DFT results

compound & symmetry & system & experiment & theory & remark & result \\
\hline
CoAlGe & P4/nmm & - & - & r2SCAN+rVV10 & - & mean atomic volume 14.0 Å³/atom \\
NiPt5Rh2 & I4/mmm & - & - & MACE-MPA-0 (machine-learned potential) & - & transverse acoustic velocity vT in polycrystalline form 2.242 km/s; Debye temperature (elastic) 305.2 K \\
In6As5N & P31m & - & - & PBE0 & - & theoretical smallest direct gap 0.634 eV \\
ScAlN2 & P4/mmm & - & - & PBEsol on HSE06 bands + SOC & doubtful: the result may have an error that comes from the set-up or the analysis & electron mobility (directional average, 300 K) 439.4 cm²/Vs; electron mobility perpendicular to the c axis at 300 K 627.8 cm²/Vs; electron mobility μe in the c direction at 300 K 62.39 cm²/Vs \\
Mn2Pd3Cu & P4/mmm & - & - & PBEsol+DMFT & - & maximum long-time d-shell magnetic moment in the paramagnetic phase 3.905 μB; max. d-shell μ_inst 4.001 μB \\
Al2ScGaN4 & R3m & - & - & PBEsol & - & lowest zone-centre optic mode frequency (negative when imaginary) 130.9 1/cm; mean electronic dielectric constant ε∞ 7.285; isotropic average of the lattice thermal conductivity tensor at 300 K 10.67 W/m-K; basal-plane (⊥ c) lattice thermal conductivity at T = 300 K 12.75 W/m-K; directionally averaged lattice thermal conductivity at 300 K without isotope scattering 10.71 W/m-K; static refractive index n(0) averaged over directions 2.699 \\
Sc6InN7 & R-3 & - & - & PBEsol & - & static refractive index n(0) averaged over directions 3.212 \\
Ba2Au3Ga & Pmm2 & - & - & HSE06 & - & lowest zone-centre optic mode frequency (negative when imaginary) 48.74 1/cm \\
Sc2InN & P63/mmc & - & - & LAK & doubtful: it includes the strain energy of another functional's geometry & enthalpy of formation -1.24 eV/atom \\
In2Al2PAs3 & P-4m2 & (110)-plane biaxial strain: +2% & - & HSE06 & - & theoretical VBM–CBM gap 1.41 eV \\
TiTaCu & P4/nmm & under an applied pressure of 6 GPa & - & r2SCAN & without LO-TO splitting & highest Γ-point phonon frequency 274 1/cm \\
HfZr2TiO8 & Pm & - & - & PBEsol & - & mean atomic volume 19.7 Å³/atom \\
LaLuPt2 & Amm2 & - & - & r2SCAN+SOC & - & mean atomic volume 22.9 Å³/atom \\
CsRbTe2 & Pmc21 & (001)-plane biaxial strain: -2% & - & PET-OMat-S+D3(BJ) (machine-learned potential) & without LO-TO splitting & highest Γ-point phonon frequency 164 1/cm \\
Au3BiTe4 & C2/m & - & - & r2SCAN & - & ρ_calc 9.822 g/cm³; mean NN distance 2.807 angstrom; unit-cell parameter a 11.62 angstrom; unit-cell parameter b 8.468 angstrom; cell length c 4.505 angstrom; β (conventional cell) 91.86 ° \\
LiSrP & P-6m2 & (11-20)-plane biaxial strain: -1.2% & - & LDA & - & strain energy 2.418 meV/atom; avg. in-plane stress (+ = tension) -1.464 GPa \\
SiC & P3m1 & +3% uniaxial strain along [11-20] & unstrained SiC (3-layer polytype, F-43m): highest zone-centre phonon = 795 cm⁻¹ (Raman) & PET-OMAD-S (machine-learned potential) & without LO-TO splitting & highest Γ-point phonon frequency 900 1/cm \\
Sr2RuCdO6 & C2/m & - & - & PBEsol & - & DOS within ~0.2 eV of EF 0.486 states/eV per atom; spin polarization near the Fermi level 99.05 %; isotropic shear modulus μ (Hill approximation) 30.89 GPa; Young's modulus (Voigt–Reuss–Hill average) 85.82 GPa; maximum spin magnetic moment on a single atom 1.073 μB; VRH Poisson's ratio 0.389 \\
gallium vanadate & Fd-3m & - & - & PBEsol & - & average electron effective mass 1.73 m0 \\
SrBa3S4 & P4/mmm & - & - & PBEsol & - & elastic tensor component C13 17.77 GPa; elastic tensor component C33 107.9 GPa; elastic tensor component C44 19.49 GPa; VRH Poisson's ratio 0.259; polycrystalline longitudinal sound velocity 4.456 km/s; transverse acoustic velocity vT in polycrystalline form 2.540 km/s \\
Ca4N2HI & R-3m & - & - & LDA & - & enthalpy of formation -1.27 eV/atom \\
MoSi2-type Ti2Pd & I4/mmm & +1.5% biaxial strain in (110), no Poisson relaxation & - & HSE06 & - & lowest zone-centre optic mode frequency (negative when imaginary) 136.3 1/cm \\
CdHgTe2 & P-4m2 & - & - & PET-OMAD-S (machine-learned potential) & - & mean atomic volume 34.4 Å³/atom \\
Au2CdSnS3Se & Cm & - & - & HISS & - & theoretical smallest direct gap 1.724 eV; orientationally averaged effective hole mass (harmonic average) 0.568 m0 \\
Hg2Ga2O5 & R3m & - & - & LDA & - & enthalpy of formation -1.31 eV/atom \\
ZrNbSi2As2 & P4mm & - & - & MS1 & - & mean atomic volume 16.9 Å³/atom \\
RuAg3 & P-6m2 & - & - & r2SCAN & - & DOS within ~0.2 eV of EF 0.495 states/eV per atom; spin polarization near the Fermi level -33.88 % \\
AlRh & I41/amd & - & - & PBEsol & - & in-plane ρ0 × λ (⊥ c) 7.671 10⁻¹⁶ Ω m²; ρλ figure of merit for c-axis transport 7.833 10⁻¹⁶ Ω m² \\
NaAgF2 & P21/m & - & - & SOGGA & - & enthalpy of formation -1.75 eV/atom \\
CsSbS2 & R3m & - & - & PBEsol & - & elastic tensor component C13 27.25 GPa; elastic tensor component C33 80.72 GPa; elastic tensor component C44 22.54 GPa; VRH Poisson's ratio 0.275; polycrystalline longitudinal sound velocity 3.897 km/s; transverse acoustic velocity vT in polycrystalline form 2.170 km/s \\
CuSiO3 & Pmma & +3% uniaxial strain along [010], other dimensions held & - & rVV10 & not the ground state; without LO-TO splitting & highest Γ-point phonon frequency 1012 1/cm \\
Nb6RuAu & Pm-3 & - & - & HSE06 & - & VRH Poisson's ratio 0.312; polycrystalline longitudinal sound velocity 5.770 km/s; transverse acoustic velocity vT in polycrystalline form 3.017 km/s; Debye temperature (elastic) 389.9 K \\